First-principles data

crystal & space group & system & expt. & theory & remark & volume [Å³/atom] \\
\hline
barium strontium sulfide (BaSr$_{2}$S$_{3}$) & Immm & - & - & HSE & - & 31 \\
wurtzite GaN & P63mc & - & volume 11.52 Å³/atom (diffraction) & GGA-PBEsol & - & 11 \\
cesium cadmium thallium chloride (CsCdTlCl$_{6}$) & P312 & - & - & DFT-LDA & - & 32 \\
Bi$_{4}$SSe$_{5}$ & C2/m & - & - & GGA-PBEsol & - & 29 \\
CaMgH2N2 & Pnnm & - & - & GGA-PBEsol & - & 9 \\
Sc2AgGa3 & P3m1 & - & - & vdW-DF2 & - & 20 \\
vanadium copper sulfide (V$_{2}$CuS$_{4}$) & Imm2 & under 20 GPa pressure & - & r2SCAN+D3(BJ)-ATM & - & 14 \\
Hf$_{3}$S$_{4}$Te$_{2}$ & C2/m & ε$_{biax}$ = +1% in the (100) plane & - & r2SCAN+D3(BJ) & - & 27 \\
CdSnS & P21/m & - & - & GGA-PBEsol & doubtful: the cells may differ in a second way, such as a distortion that only some of them made, so their differences needn't come from the stated change & 24 \\
ScGe2NbO8 & I-4 & - & - & HSE & - & 10 \\
sodium aluminum lead oxide (NaAlPb$_{2}$O$_{6}$) & R3 & - & - & r²SCAN & - & 12 \\
Ge$_{3}$Sn & P$\bar{6}$m2 & - & - & r²SCAN & - & 26 \\
titanium silver boride (TiAgB) & Cmcm & - & - & HSE & - & 13 \\
AgAlCOCl4 & P-1 & - & - & rVV10 & - & 24 \\
SrRhSn intermetallic & P4/nmm & +3% strain applied along the [110] axis & - & r²SCAN & - & 26 \\
potassium sodium phosphide (K$_{2}$NaP) & F$\bar{4}$3m & - & - & DFT-LDA & - & 25 \\
CdHgSeTe & Pmm2 & - & - & GGA-PBEsol & - & 31 \\
NbTi$_{2}$Ru$_{3}$ intermetallic & P4/mmm & - & - & PET-OMAD-S (machine-learned potential) & - & 15 \\
Ga$_{6}$N$_{5}$P & P31m & - & - & PET-MAD-S 1.6+D3(BJ) (machine-learned potential) & - & 12 \\
RbScF$_{2}$Br$_{2}$ & P4/mmm & - & - & PET-MAD-S 1.6 (machine-learned potential) & - & 25 \\
rhombohedral BaBiO$_{3}$ & - & - & volume 16.52 Å³/atom (diffraction) & PET-OMat-S (machine-learned potential) & - & 17 \\
Cs2Sn2O3 & R-3m & - & Cs2Sn2O3 (Pnma): volume 26.63 Å³/atom (diffraction) & MACE-MPA-0 (machine-learned potential) & - & 29 \\
lithium strontium antimonide (Li$_{4}$SrSb$_{2}$) & R$\bar{3}$m & - & - & r²SCAN & - & 23 \\
PtRhCuAl intermetallic & P4$_{2}$/mmc & - & - & GGA-PBEsol & - & 13 \\
Mg$_{3}$Cu$_{3}$S$_{4}$Te$_{2}$ & P3m1 & - & - & r²SCAN & - & 22 \\
AgCu$_{7}$ intermetallic & P4/mmm & - & - & SevenNet-l3i5 (machine-learned potential) & - & 13 \\
Al$_{3}$BP$_{3}$As & Pmm2 & ε$_{biax}$ = +1% in the (001) plane & - & PET-OMat-S (machine-learned potential) & - & 19 \\
orthorhombic tridymite (SiO$_{2}$) & C222$_{1}$ & - & volume 15.08 Å³/atom (diffraction) & r²SCAN & - & 15 \\
aluminum bismuth oxide (AlBiO$_{4}$) & Cmmm & - & - & SOGGA11 & - & 11 \\
delafossite CuInO$_{2}$ & - & +1.5% strain applied along the [11$\bar{2}$0] axis & unstrained CuInO2 (R-3m): volume 13.60 Å³/atom (diffraction) & PBEsol+D3 & - & 14 \\
rock-salt BaO & - & - & - & r²SCAN & - & 21 \\
barium zinc copper silicide (BaZnCuSi) & R3m & - & - & GGA-PBEsol & - & 22 \\